DFT-HSE06 predicts that rhombohedral ZnZrN2 [R-3m] has a calculated bandgap energy of 2.37 eV.
r2SCAN+rVV10 gives monoclinic lead pyrotantalate [C2] a mean atomic volume of 13.6 A^3/atom.
DFT-r2SCAN predicts that hexagonal Sc2Hf14Ga5C10Br [P-6m2] has an elongation of the equilibrium crystal shape of 1.
DFT-r2SCAN gives the orthorhombic Ag3As2O7 (100) surface [Pnma] (remark: perhaps lowered by a distortion) a surface energy of 0.41 J/m^2.
the study of doping limits (r2SCAN, against HSE06's band edges) gives tetragonal thallium indium ditelluride [I4/mcm] a p-type pinning energy relative to the VBM of -0.31 eV and an n-type Fermi-level limit below E_C of -0.08 eV.
DFT-PBEsol predicts that the MoSi2-type Au2Al (211) surface has a surface energy of 1.11 J/m^2.
r2SCAN+rVV10 gives monoclinic CsRbC2O4 [P2_1/c] a bulk modulus of 27 GPa.
DFT-r2SCAN predicts that orthorhombic Al2VO5 [Cmcm] has a bulk modulus of 213 GPa.
DFT-r2SCAN predicts that cubic Ti10Mo6N15 [Im-3m] has a ρ of 6.88 g/cm3, a formation energy ΔE_cp relative to the most competing phases of 37 meV per atom, a cohesive energy E_c of 6.31 eV/atom and a N(E_F) of 0.44 per eV per atom.
DFT-r2SCAN predicts that Y2ThPt [Pnma] (remark: the magnetic order is undecided) has a net spin moment of 0.18 Bohr magnetons per atom.
DFT-HSE06 predicts that TiO2 [P321] has a calculated E_g (direct) of 4.06 eV. In experiments on TiO2 (anatase, I41/amd), the smallest direct gap is 3.98 eV (experiment quoted from earlier work).
DFT-r2SCAN gives Pd2Cu3Hg2 [Cmcm] a ρ of 12.52 g/cm3, a formation energy ΔE_cp relative to the most competing phases of 40 meV per atom, a cohesive energy E_c of 3.06 eV/atom and a N(E_F) of 0.29 per eV per atom.